Direct gap, by material and method

chalcopyrite CdSiP2. Calculations give 1.24 eV with PBEsol, 2.03 eV with GW (G0W0 from r²SCAN) and 2.01 eV with HSE06. Experiment gives 2.65 eV (smallest direct gap, 298 K), 2.75 eV (smallest direct gap, chalcopyrite, 300 K, electroreflectance) and 2.71 eV (smallest direct gap, chalcopyrite, 90 K, thermoreflectance).

pyrite-type PtSb2 (Pa-3). Calculations give 0.29 eV with LAK, on the r²SCAN structure, 0.32 eV with HSE06 and 0.85 eV with PBE0. Experiment gives 0.4 eV (smallest direct gap).

BaAg2SiS4 (I-42m). Calculations give 1.98 eV with r2SCAN, 1.86 eV with r²SCAN+rVV10 and 2.58 eV with HSE06. Experiment gives 2.7 eV (smallest direct gap, powder, diffuse reflectance).

anti-CdCl2-type Cs2O (R-3m). Calculations give 3.34 eV with mBJ, 3.31 eV with PBE0 and 1.40 eV with LDA. Experiment gives 2.2 eV (smallest direct gap, powder, 4.2 K, optical absorption).

2H-MoSe2. Calculations give 2.56 eV with PBE0, 1.49 eV with PBEsol and 1.82 eV with HSE06. Experiment gives 1.54 eV (smallest direct gap, spectroscopic ellipsometry).

ZrSe2 (P-3m1). Calculations give 1.23 eV with r2SCAN, 1.65 eV with HSE06 and 1.25 eV with mBJ. Experiment gives 1.61 eV (smallest direct gap).

TlInSe2 (I4/mcm). Calculations give 1.04 eV with r2SCAN, 0.83 eV with HSE06 and 0.23 eV with PBEsol. In the lab it is 1.36 eV (smallest direct gap, TlSe type, single crystal, forbidden direct transition fit, optical absorption).

paraelectric SbSI. Calculations give 1.78 eV with PBE, 1.54 eV with LDA and 3.16 eV with PBE0. Experiment gives 1.88 eV (smallest direct gap, paraelectric, along c, 298 K, E parallel to c, absorption edge).